compound & symmetry & case & method & remark & volume [Å³ per atom] & experiment \\
\hline
Na2Te & Fm-3m & +1.6% uniaxial strain along [111] & MACE-MPA-0+D3(BJ) (machine-learned potential) & - & 30.7 & unstrained Na2Te (Fm-3m): volume = 32.42 Å³/atom (diffraction) \\
TaVSe$_5$ & I4mm, no. 107 & - & DFT-PBE & - & 37.5 & - \\
β-germanium nitride & - & - & WC & - & 12.7 & - \\
VHfTaC$_3$ & P$\bar{3}$m1, no. 164 & [0001] axis strained uniaxially by +1.6% & DFT-PBE & - & 11.0 & - \\
BaCaSn$_2$O$_6$ & Pm, no. 6 & - & rigid-ion Morse (force field) & doubtful & 13.5 & - \\
rock-salt gallium nitride & - & - & DFT (LDA) & - & 9.3 & GaN (P63mc): volume = 11.52 Å³/atom (diffraction) \\
silver & - & [110] axis strained uniaxially by +3.6% & SCC-DFTB (tight binding) & - & 19.4 & unstrained Ag (Fm-3m): volume = 16.87 Å³/atom (diffraction) \\
InTlTe & Pnma & - & PET-MAD-S 1.6 (machine-learned potential) & doubtful: it relaxed to a cell whose proportions differ from the given one's by over 8% & 33.0 & - \\